## cubic Mn6FeGaN2 (space group Fm-3m)
HSE06 results
maximum atom-resolved spin moment: 3.490 Bohr magnetons

## rhombohedral NiRhF6 (space group R-3), (10-10) surface, thickness t = 5.7 Å
HSE12s results
maximum atom-resolved spin moment: 1.833 Bohr magnetons

## tetragonal RbK2MoSe4 (space group I-42m)
PBEsol results
maximum atom-resolved spin moment: 0.620 Bohr magnetons

## triclinic VS2N3Cl2 (space group P-1), N-site P (P_N) (next to 1 S and 1 V), with 16.7% phosphorus
DD-r²SCANH results
remark: doubtful: differences from other cells or methods may come from unequal k-meshes, smearings or other settings
maximum atom-resolved spin moment: 1.463 Bohr magnetons

## B3 zinc oxide, Zn-site Hf (Hf_Zn), 1 of 16 replaced
r²SCAN+D3(BJ) results
maximum atom-resolved spin moment: 0.000 Bohr magnetons

## trigonal BaCuO6I (space group P312)
PBEsol results
maximum atom-resolved spin moment: 0.905 Bohr magnetons

## tetragonal U2SiGeO8 (space group I-4)
HISS results
maximum atom-resolved spin moment: 1.716 Bohr magnetons

## CrPS4 (space group C2/m)
r²SCAN+rVV10 results
maximum atom-resolved spin moment: 2.844 Bohr magnetons
experiment: ordered moment = 2.8 μB (for Cr, give or take 0.1, at 3 K, by neutron diffraction, on a powder)